Crystal  Symmetry  System  Theory  Result  experimental value
Cs2SeF4Cl2  I4/m  (101) slab, 11.6 Å film  HSE06  electron affinity χ 2.68 eV  -
powellite (CaMoO4)  -  -  HSE06  calculated energy gap 4.83 eV  band gap = 3.87 eV (powder, optical band gap)
Y3AgZn2  P4/mmm  (110) surface, 5.0 Å film  r2SCAN  mean nearest-neighbor separation 2.949 Å; separation of the film's two opposite outermost atomic planes 3.058 Å; shortest interatomic distance 2.922 Å  -
Mg2CuAs2O8  P-1  neutral O vacancy (site 1 of 4), 26-atom cell  r2SCAN  total spin magnetic moment of the cell 2 Bohr magnetons; highest spin magnetic moment among all atomic sites 0.694 Bohr magnetons  -